Experiment gives CaMn2O4 (Pbcm) a volume of 10.84 Å³/atom (280 K, diffraction). Within MACE-MPA-0 (machine-learned potential), CaMn2O4 in C2/c, #15 is found to have a volume per atom of 12.3 Å³/atom.
Within PBE, Ga2AlNSb2 in I-4m2, #119 (-2% biaxial strain in the (110) plane) is found to have a volume per atom of 22.5 Å³/atom.
ScSr2VO6 in P4/mmm, #123 (at 6 GPa) was studied in PBE, where its volume per atom equals 12.3 Å³/atom.
CeFeCoGe2 in I-4m2, #119 was studied in PBEsol, where its volume per atom equals 15.8 Å³/atom.
Within LDA, TaPtS4 in P2/m, #10 (at 1 GPa) is found to have a volume per atom of 18.0 Å³/atom.
Experimentally, ZrO2 (Fm-3m) at ambient pressure has a volume of 10.99 Å³/atom (diffraction). cubic ZrO2 in Fm-3m, #225 (at 8 GPa) was studied in PET-OMAD-S (machine-learned potential), where its volume per atom equals 10.5 Å³/atom.
Within LDA, InBNAs in P3m1, #156 is found to have a volume per atom of 14.0 Å³/atom.
As measured, Si (Fd-3m) has a volume of 20.02 Å³/atom (diffraction). type-VIII clathrate Si was studied in GFN1-xTB (tight binding), where its volume per atom equals 24.2 Å³/atom.
SnSi3O8 in P2/m, #10 (+1.5% uniaxial strain along [001]) was studied in PET-OMAD-S (machine-learned potential), where its volume per atom equals 8.9 Å³/atom.
Within PW91, Cd6S5Se in P3m1, #156 is found to have a volume per atom of 26.2 Å³/atom.
SnGeS2Te2 in Pm, #6 (at 3 GPa) was studied in r2SCAN+D3(BJ) (remark: doubtful: it relaxed to a cell whose proportions differ from the given one's by over 8%), where its volume per atom equals 23.5 Å³/atom.
Within SevenNet-0 (machine-learned potential), SnGeSi2O8 in P2/m, #10 is found to have a volume per atom of 9.6 Å³/atom.
Within RPBE, RuNiAl2 in P4/mmm, #123 (-0.8% uniaxial strain along [001]) is found to have a volume per atom of 13.1 Å³/atom.
PtTl4 in Im-3m, #229 (at 2 GPa) was studied in LAK, where its volume per atom equals 32.4 Å³/atom.
Experiment gives unstrained AlTaO4 (Pbcn) a volume of 10.06 Å³/atom (diffraction). Within PET-OMat-S (machine-learned potential), alumotantite (AlTaO4) (+1% uniaxial strain along [010]) is found to have a volume per atom of 10.3 Å³/atom.
Mo3WSe8 in Pmm2, #25 (+1.5% biaxial strain in the (010) plane) was studied in CHGNet 0.3.0+D3(BJ) (machine-learned potential), where its volume per atom equals 20.2 Å³/atom.